Y4SiCSb (space group Cmcm) / r2SCAN / reflectivity (450 nm) 37 % / reflectivity (550 nm) 41 % / reflectivity (633 nm) 39 % / reflectivity (650 nm) 39 %
MgFe2NiC (space group P4/mmm) / r2SCAN / real part of the dielectric function at 633 nm -1.2 / Im(ε) at 633 nm 15
Nb3V (space group Fm-3m) / r2SCAN / reflectivity (450 nm) 57 % / reflectivity (550 nm) 59 % / reflectivity (633 nm) 58 % / reflectivity (650 nm) 57 %
Cm2AsSe (space group R-3m) / r2SCAN+rVV10 / electric field gradient (EFG) V_zz at arsenic nuclei 0.93 ×10²¹ V/m² / electric field gradient asymmetry η at the arsenic nucleus 0.08 / abs(C_Q) for As 6.96 MHz / max. NQR freq. (As) 3.48 MHz / electric field gradient (EFG) V_zz at selenium nuclei -1.26 ×10²¹ V/m² / electric field gradient asymmetry η at the selenium nucleus 0.36
YRh2Ge (space group P6_3/mmc) / r2SCAN / real part of the dielectric function at 633 nm -6.3 / Im(ε) at 633 nm 22
CsSrAs (space group Pnma) / r2SCAN+rVV10 shifted to the HSE06 gap / refractive index along the a axis at 589 nm 2.87 / b-axis refractive index at 589 nm 2.83 / RI at 589 nm (along c) 2.83
Sn5As4S (space group I4/mmm) / r2SCAN / ε_2 at 0.5 eV excluding the intraband (Drude) term 111 / ε_2 at 0.75 eV excluding the intraband (Drude) term 47 / ε_2 at 1 eV excluding the intraband (Drude) term 19 / ε_2 at 1.25 eV excluding the intraband (Drude) term 19 / ε_2 at 1.5 eV excluding the intraband (Drude) term 20 / ε_2 at 2 eV excluding the intraband (Drude) term 43
CaZnFe(AsO4)2(O2) (space group P-1) / r2SCAN+U / C44 45.0 GPa / C55 42.2 GPa / C66 41.6 GPa / C14 -14.1 GPa / C15 -14.5 GPa / C16 7.4 GPa
Y5Sb4Te (space group Immm) / r2SCAN+rVV10 / volume per atom 29 Å3/atom
Sr2PbO4 (space group Pbam) / r2SCAN shifted to the HSE06 gap / absorption threshold for vertical transitions at α = 1 μm⁻¹ 2.94 eV / theoretical onset energy in excess of the band gap E_g 0.31 eV / absorption threshold for vertical transitions at α = 10 μm⁻¹ 3.50 eV / α_direct at λ = 589 nm 0.00 per μm / ideal solar conversion efficiency of a 0.5 micron thick PV cell without phonon-assisted absorption 4.8 %
Ag6AuGa (space group P4/mmm) / r2SCAN / electronic DOS at the Fermi energy 0.25 per eV per atom
Ti2AgC (space group P6_3/mmc) / r2SCAN / mean net atomic charge of Ti from Bader analysis 1.47 e / mean net atomic charge of Ag from Bader analysis -0.86 e / mean net atomic charge of C from Bader analysis -2.09 e
pyrite-type CdS2 (space group Pa-3) / HSE06 / theoretical smallest direct gap 2.46 eV / theoretical band gap including spin-orbit coupling 2.20 eV
TiRhPdSn (space group I-4m2) / r2SCAN / relative change in magnetic moment per unit volumetric strain, (dM/M)/(dV/V) 0.66 / B 177 GPa
orthorhombic As2O5 / r2SCAN / volume per atom 12 Å3/atom [measured: volume = 12.07 Å³/atom (diffraction)]
Hf3GeB (space group Cmcm) / r2SCAN / theoretical band gap including spin-orbit coupling 0.00 eV
GeOF2 (space group C2/m) / r2SCAN+rVV10 shifted to the HSE06 gap / absorption threshold for vertical transitions at α = 1 μm⁻¹ 6.31 eV / theoretical onset energy in excess of the band gap E_g 0.19 eV / absorption threshold for vertical transitions at α = 10 μm⁻¹ 7.12 eV / α_direct at λ = 589 nm 0.00 per μm / ideal solar conversion efficiency of a 0.5 micron thick PV cell without phonon-assisted absorption 0.0 %
ErNiGa2 (space group Cmcm) / r2SCAN / hyperbolic spectral bandwidth Δ(ħω) 0.00 eV / average interband ε₂ between 800 and 2500 nm 26
BaSe2 (space group I4/mmm) / r2SCAN + spin-orbit coupling / valence-band spin-splitting energy 0.00 meV / α (VB spin splitting) 0.00 eV Å / SOC-induced conduction-band spin splitting 0.00 meV / conduction band spin splitting parameter α_c 0.00 eV Å
Pd2TiIn (space group P63/mmc) / r2SCAN / Pd 4d contribution to N(E_F) in states per eV per Pd atom 0.12 / Ti 3d contribution to N(E_F) in states per eV per Ti atom 0.62 / In 5s contribution to N(E_F) in states per eV per In atom 0.013 / In 5p contribution to N(E_F) in states per eV per In atom 0.24
C9H11N3S2 (space group P-1) / r2SCAN+rVV10 / m_h* at 24° from [1−10] 5.5 m₀ / m_h* at 20° from [111] 11 m₀ / m_h* at 3° from [11−1] 18 m₀
In2GaVO6 (space group R3) / r2SCAN+U / Bader volume averaged over In sites 11.8 Å³ / Bader volume averaged over Ga sites 7.2 Å³ / Bader volume averaged over V sites 8.0 Å³ / Bader volume averaged over O sites 12.1 Å³
Zr2InSb3 (space group P-4m2) / r2SCAN / In–Sb nearest-neighbor distance 2.86 Å / Zr–Sb nearest-neighbor distance 3.02 Å
ScZr3Co8 (space group R3m) / r2SCAN / incompressibility 159 GPa
Sr2PtSn2 (space group C2/m) / r2SCAN / CIELAB lightness L* 71 / a* (CIELAB colour) 0.00 / b* value -3 / C* value in CIELAB color space 3
C6H10S2 (space group P2_1/c) / r2SCAN+rVV10 / effective mass of electrons along the crystallographic a axis 0.28 m₀
CaGaIO6 (space group P-31c) / r2SCAN / volume per atom 13 Å3/atom
Sc6Ge2As3Te (space group C2/m) / r2SCAN / mean net atomic charge of Sc from Bader analysis 1.62 e / mean net atomic charge of Ge from Bader analysis -1.68 e / mean net atomic charge of As from Bader analysis -1.70 e / mean net atomic charge of Te from Bader analysis -1.27 e
Ca3Au2Zn9 (space group Immm) / r2SCAN / reflectivity (450 nm) 64 % / reflectivity (550 nm) 67 % / reflectivity (633 nm) 70 % / reflectivity (650 nm) 71 %
Mg4RhPd2Au (space group R-3m) / r2SCAN / volume per atom 16 Å3/atom
HfTa2Sb (space group Cmcm), Sb-121 Mossbauer data / r2SCAN / antimony isomer shift referenced to InSb 2.57 mm/s / quadrupole coupling eQV_zz at the Sb site -1.27 mm/s / electric field gradient (EFG) V_zz at antimony nuclei 2.90 ×10²¹ V/m² / electric field gradient asymmetry η at the antimony nucleus 0.24
SrCa7Mn5Ti3O23 (space group P1) / r2SCAN+U / C24 -0.6 GPa / C25 -9.9 GPa / C26 2.4 GPa / C34 -0.7 GPa / C35 -3.4 GPa / C36 4.4 GPa